Simulation summary

We ran DFT-PBEsol on the chromium aluminum scandium nitride CrAl2ScN (space group P4/mmm) and found that its mean atomic volume is 13.6 Å^3/atom.

When the Ta-Mn-Ir-Al compound TaMnIrAl (space group F-43m) (uniaxial strain ∥ [111]: +0.75%) is calculated with DFT (LDA), the mean atomic volume is 13.6 Å^3/atom.

We ran DFT-PBEsol on NbTaSrBa3Se9 (space group P3m1) and found that its mean atomic volume is 30.3 Å^3/atom.

We ran hybrid DFT (HSE06) on Ti2VMoN2 (space group Imm2) (-1% uniaxial strain along [001]) and found that its mean atomic volume is 11.6 Å^3/atom.

As measured, AgGaSe2 (I-42d) has a volume of 24.26 Å³/atom (diffraction). We ran MS0 on the silver gallium selenide AgGaSe2 (space group P-4m2) and found that its mean atomic volume is 24.8 Å^3/atom.

When the La-Cu-Al-Ga compound LaCuAl2Ga (space group I4mm) (under biaxial strain of -3% in the (001) plane) is calculated with DFT (LDA), the mean atomic volume is 17.9 Å^3/atom.

When ordered W0.375Mo0.625 (space group Fmmm) is calculated with DFT-PBEsol, the mean atomic volume is 15.5 Å^3/atom.

We ran HSE06+D3(BJ) on SnTiS3Se (space group Pm) (under an applied pressure of 2 GPa) and found that its mean atomic volume is 19.9 Å^3/atom.

We ran TM on the actinium aluminum indium telluride Ac2AlInTe4 (space group Pm) and found that its mean atomic volume is 31.7 Å^3/atom.

We ran hybrid DFT (HSE06) on the Ta-Nb-Mo-Rh compound TaNbMoRh (space group P4mm) and found that its mean atomic volume is 16.1 Å^3/atom.

We ran PET-OMat-S (machine-learned potential) on the Y-Al compound YAl (space group Cmcm) and found that its mean atomic volume is 24.7 Å^3/atom.

Experiment gives unstrained YSi2 (P6/mmm) a volume of 17.71 Å³/atom (diffraction). We ran SCAN+rVV10 on ThSi2-type YSi2 (space group I41/amd) (under biaxial strain of +3% in the (110) plane) and found that its mean atomic volume is 19.8 Å^3/atom.